Computed values

lithium calcium cadmium telluride (Li₂CaCd₂Te₄) [C2/m] / DFT-PBEsol / lowest optical-branch frequency at the BZ center (negative for an imaginary mode) 12.14 1/cm
sodium copper carbide (NaCuC₂) [P4/mmm] / DFT-PBEsol / formation energy 0.42 eV atom⁻¹
strontium zinc oxide (Sr₂ZnO₃) [Immm] / SevenNet-l3i5 (machine-learned potential) / Voigt–Reuss–Hill shear modulus 44.79 GPa / isotropic Young's modulus in the Voigt–Reuss–Hill (VRH) scheme 114.7 GPa / ν_VRH 0.281 / longitudinal wave velocity of the polycrystalline aggregate 5.309 km/s / aggregate shear-wave velocity VS 2.932 km/s / θD from the mean sound velocity 391.6 K
YCuOSe [P4/nmm] / DFT-PBEsol / effective mass of electrons 0.23 m_e
GaNbO4 [F-43m], -0.75% uniaxial strain along [110] / N12 / average volume per atom 24.5 Å³ per atom; vs observed: unstrained GaNbO4 (C2): volume 12.59 Å³/atom (diffraction)
titanium platinum oxide (TiPtO₄) [I4₁md] / DFT-HSE06 / calculated direct band gap 2.364 eV
TiV₂Ir intermetallic [P4₂/mmc] / DFT-HSE06 / electronic density of states near the Fermi level (within about 0.2 eV) 0.574 states/eV per atom
RbKSe₆At₂ [R3] / PBE0 / calculated direct band gap 2.873 eV